Computed values

At the r2SCAN+U level, LiMo2O4 in Imma shows a calculated least direct gap of 1.53 eV.
Experiment gives TlBiS2 (R-3m) a band gap of 0.4 eV. According to HSE06, TlBiS₂ (thallium bismuth sulfide) in R3̄m, no. 166 has a calculated least direct gap of 0.98 eV, a density of 7.25 g/cm³ and an energy above competing phases of -16 meV/atom.
According to HSE06, CaO₄Y₂ in Cmcm, no. 63 has a calculated least direct gap of 4.85 eV and a calculated band gap with spin-orbit coupling of 4.72 eV.
At the HSE06 level, CdC₂O₂N₂H₆I₂ in P1̄, no. 2 shows a calculated least direct gap of 4.09 eV.
At the HSE06 level, O₁₅Sb₅Ta₃ in Pnc2, no. 30 shows a calculated least direct gap of 3.12 eV.
Measurements on IO2PbSb (alloy, I4/mmm) find a band gap of 2.48 eV (UV/Vis diffuse reflectance). According to HSE06+D3, IO₂PbSb in I4mm, no. 107 has a calculated least direct gap of 2.73 eV, a calculated band gap with spin-orbit coupling of 1.99 eV, a density of 8.00 g/cm³ and an energy above competing phases of 70 meV/atom.
When AgGaS2 (I-42d) is measured, the band gap is 2.7 eV (chalcopyrite, 298 K) and the band gap is 2.7 eV (77 K, photoluminescence excitation). According to HSE06, tetragonal AGS has a calculated least direct gap of 2.29 eV and a calculated band gap with spin-orbit coupling of 2.28 eV.
Measurements on ZnGeN2 (Pna21) find a band gap of 3.2 eV. According to r2SCAN+rVV10, orthorhombic ZnGeN2 in Pna21 has a calculated least direct gap of 2.30 eV.
According to HSEsol, Bi12In20TeSe47 in P1 has a calculated least direct gap of 1.82 eV, a calculated band gap with spin-orbit coupling of 1.38 eV, a density of 6.26 g/cm³ and an energy above competing phases of 87 meV/atom.
According to r2SCAN+rVV10, Bi2SnTe4 in R-3m has a calculated least direct gap of 0.66 eV.
According to HSE06, ordered ZnTe₀.₈Se₀.₂ in P3m1, no. 156 has a calculated least direct gap of 1.51 eV.